First-principles data

compound; symmetry; system; functional; remark; result; experiment
ordered Mg₀.₇₅Zn₀.₂₅S₀.₇₅Se₀.₂₅; Pm, no. 6; -; r2SCAN; -; electron effective mass 0.23 m₀; -
CsCl-type TiCo; -; -; PBE; -; "density ρ 6.695 g/cm³; mean nearest-neighbour (NN) spacing 2.582 Å; lattice constant a 2.981 Å; Co-site bond length averaged over the 8 nearest neighbours 2.582 Å"; a = 2.996 Å (CsCl type (B2))
LiMoSe2; R-3m; -; LDA; doubtful: it includes the strain energy of another functional's geometry; E_f -0.58 eV/atom; -
PtAu; P4/mmm, no. 123; -0.5% (110) biaxial strain; EAM (force field); -; atomic volume 17.0 A^3/atom; -
BaSrHf2O6; P4/mmm; +2.4% uniaxial strain along [001]; PBEsol; -; "lattice constant a 4.108 Å; c-axis length 8.447 Å; density ρ 7.898 g/cm³; mean nearest-neighbour (NN) spacing 2.236 Å; shortest Hf nearest-neighbour distance 2.054 Å; longest Hf bond length in the first coordination shell 2.144 Å"; -
LuGaAlN₃; Imm2, no. 44; -; LDA; -; theoretical lowest direct band-gap energy E_dir 1.472 eV; -
NbVN2; P-6; -; r2SCAN; -; density of electronic states g(E) within roughly 0.4 eV on either side of the Fermi level 0.140 states/eV per atom; -
WN2; Fd-3m; +3% uniaxial strain along [001]; PBEsol; -; "strain energy 4.243 meV atom⁻¹; axial stress under uniaxial loading (tensile positive) 1.846 GPa"; -
GaAlNP; P3m1, no. 156; -; r2SCAN; without LO-TO splitting; top zone-centre optical mode 713 cm⁻¹; -
GaPO₄; I4̄, no. 82; -; vdW-DF-cx; -; theoretical lowest direct band-gap energy E_dir 5.197 eV; GaPO4 (P3121): band gap = 7.1 eV
BiSbSe₃; Cm, no. 8; -; PET-MAD-S 1.6+D3(BJ) (machine-learned potential); -; E_f -0.37 eV/atom; -
CsCl-type SiRu; Pm-3m; -1.6% biaxial strain in the (001) plane; PET-OMat-S (machine-learned potential); -; "strain energy 11.54 meV atom⁻¹; average in-plane stress (tensile positive) -9.274 GPa"; -
CdSnO₃; C2/m, no. 12; -; LDA; -; frequency of the lowest Γ-point optical mode (negative values denote imaginary frequencies) -92.63 cm⁻¹; -
RuO₂; -; sheet; r2SCAN; -; "density of electronic states g(E) within roughly 0.2 eV on either side of the Fermi level 1.000 states/eV per atom; average in-plane Young's modulus of the sheet 47.32 N/m"; -
ordered Hf₀.₅Zr₀.₅O₂; Pc, no. 7; -; HSE06@PBE; -; theoretical band gap 5.95 eV; -
ordered GeS₀.₅Se₀.₅; Pmc2₁, no. 26; -; GLLB-SC; -; theoretical band gap 1.93 eV; GeS0.5Se0.5 (alloy, Pnma): band gap = 1.28 eV (optical absorption)
ordered Ge₁.₅Si₁.₅N₄; P6̄, no. 174; -; PBE0; -; theoretical lowest direct band-gap energy E_dir 5.189 eV; -
ordered YTa₀.₅Nb₀.₅O₄; C2, no. 5; -; PBE; -; hole effective mass m_h* harmonically averaged over directions 1.840 m₀; -
LuPb₂TaO₆; R3, no. 146; -; HSEsol; -; theoretical lowest direct band-gap energy E_dir 2.587 eV; -
KCo₂Hg₉; P6/mmm, no. 191; uniaxially strained by -1% along [11̄00]; PET-OMat-S (machine-learned potential); -; "strain energy 0.220 meV atom⁻¹; axial stress under uniaxial loading (tensile positive) -0.268 GPa"; -
rock-salt PbTe; Fm-3m; -; B3LYP; -; theoretical band gap 1.77 eV; band gap = 0.3 eV (rock-salt)
tetragonal SrZrO3; I4/mcm; -3% uniaxial strain along [110], other dimensions held; PBE; -; "mean nearest-neighbour (NN) spacing 2.183 Å; shortest O nearest-neighbour distance 2.062 Å; longest O bond length in the first coordination shell 2.110 Å"; -
Pd₃PtSe₄S₄; P1̄, no. 2; ε_biax = +3% in the (001) plane, all other strains zero; rSCAN; -; theoretical band gap 0.00 eV; -
ordered CuCl₀.₅Br₀.₅; P3m1, no. 156; +1.6% (0001) biaxial strain; PBE; -; atomic volume 22.3 A^3/atom; -